First-principles data

Calculations on rhombohedral BaTiO3 [R3m] (+3% biaxial strain in the (0001) plane) with rigid-ion Morse (force field) (remark: doubtful) yield an atomic volume of 13.4 Å^3/atom. As measured, unstrained BaTiO3 (R3m) has a volume of 12.84 Å³/atom (diffraction).

Calculations on HgCd3S2Se2 [Pmm2, no. 25] with DFT-r2SCAN yield an average electron effective mass of 0.08 m_0.

With DFT-PBE, we obtain for RuIrGeSi [P4mm, no. 99] ((001) in-plane biaxial strain of -1%) a computed bandgap energy of 0.00 eV.

With MACE-MPA-0 (machine-learned potential), we obtain for Zn4InGaO7 [P63/mmc] (+1.2% biaxial strain in the (0001) plane) a ΔE vs. the undeformed cell of 2.500 meV/atom and a mean biaxial stress (tension positive) of 2.649 GPa.